Computed values

AlAs was studied in r2SCAN+D4 (remark: without LO-TO splitting), where its highest zone-center phonon equals 362 cm-1. In the lab, it shows a highest zone-centre phonon of 363 cm⁻¹ (zinc blende, Raman).

LaPO4 in P21/c was studied in revTPSS, where its elastic constant C33 equals 174 GPa, its elastic constant C44 equals 44.3 GPa and its elastic constant C66 equals 45.7 GPa.

Within HSE06, chalcopyrite CdSnP2 in I-42d is found to have a lattice constant a of 5.933 Å and a lattice constant c of 11.585 Å. As measured, it has a = 5.9, c = 11.513 Å (X-ray diffraction).

HgCr2Se4 in Fd-3m was studied in HSE06+D3 (remark: D3 may have made this false), where its magnetic moment equals 0.9 μB/atom. Experimentally, HgCr2Se4 (Fd-3m) has a saturation moment per atom of 0.806 μB (spinel).

cubic EuTiO3 was studied in PBE+D3, where its isotropic shear modulus equals 105 GPa, its isotropic Young's modulus equals 265 GPa, its isotropic Poisson's ratio equals 0.261, its elastic constant C11 equals 349 GPa, its elastic constant C12 equals 103 GPa and its elastic constant C13 equals 103 GPa. In experiments on EuTiO3 (Pm-3m), the Young's modulus is 280 GPa (from the resonant ultrasound elastic moduli of Li et al.), the C11 is 307.2 GPa (cubic perovskite, single crystal, 288 K, resonant ultrasound spectroscopy) and the C12 is 107.1 GPa (at 288 K, by resonant ultrasound spectroscopy, on a single crystal).

Within vdW-DF3-opt2, anatase TiO2 is found to have a calculated least direct gap of 2.42 eV. When TiO2 (I41/amd) is measured, the smallest direct gap is 3.5 eV (anatase).

inverse spinel NiFe2O4 in Imma was studied in PBE (remark: without LO-TO splitting), where its highest zone-center phonon equals 597 cm-1. As measured, NiFe2O4 (spinel, Fd-3m) has a highest zone-centre phonon of 700 cm⁻¹ (powder, Raman).

Ba6Al4(B6O13)(B6O14)(BO3)2 in P-1 was studied in r2SCAN0, where its calculated least direct gap equals 7.35 eV.